Simulation summary

* Y$_{3}$GeC [Pm$\bar{3}$m]: DFT-HSE06 mean density of states in a window of roughly ±0.2 eV centred on E$_{F}$ 0.352 states/eV per atom
* HfSn2PtS8 [P3m1]: vdW-DF-C09 (remark: doubtful: it includes the strain energy of another functional's geometry) formation energy -0.90 eV/atom
* AgNiCo$_{3}$Nb [Cc]: DFT-PBEsol mass density 9.904 g cm⁻³, avg. NN distance r$_{NN}$ 2.467 Å, unit-cell edge length a 8.114 Å, b-axis lattice constant 4.716 Å, cell parameter along the c axis 8.130 Å, β angle of the conventional unit cell 109.9 degrees
* ordered ZrSe$_{0.5}$S$_{0.5}$ [P$\bar{3}$m1]: DFT-r2SCAN formation energy -1.61 eV/atom
* Al2B6P2Sb5As [Cm]: PET-OMAD-S (machine-learned potential) volume per atom 17.9 Å^3/atom
* Fe$_{7}$Ti$_{2}$ [Fmmm]: EAM (force field) B$_{0}$ 167 GPa
* ZnCdTl$_{2}$F$_{6}$ [Fm$\bar{3}$m]: DFT-HSE06 formation energy -2.18 eV/atom
* Zr6CSb [R-3]: MS-B86bl mean density of states in a window of roughly ±0.2 eV centred on E$_{F}$ 0.642 states/eV per atom
* CI3F3Si [C2/m], at 4.5 GPa: DD-RSH-CAM calculated smallest direct gap 4.639 eV
* PtSn$_{2}$ZrS$_{8}$ [P3m1], [1$\bar{1}$00] axis strained by +3%, remaining dimensions unchanged: rev-vdW-DF2 m$_{h}$* (harmonic average over directions) 1.994 m0, E$_{strain}$ 7.958 meV atom⁻¹, stress along the uniaxial loading direction (positive for tension) 3.952 GPa
* COS [R3m], at 0.5 gigapascals: G0W0+BSE lowest direct exciton binding energy 3.845 eV, first bright exciton energy E$_{X}$ 7.571 eV, refractive index at 589 nm including excitonic effects 1.629; vs experiment: COS (R3m): refractive index = 1.574 (film, at 670 nm, 50 K, two-angle laser interferometry)
* Ni$_{3}$Cr [Pmmm], (001) biaxial strain, ε$_{∥}$ = +1.5%, ε$_{⊥}$ = 0: DFT-r2SCAN magnetic moment per atom 0.93 μB per atom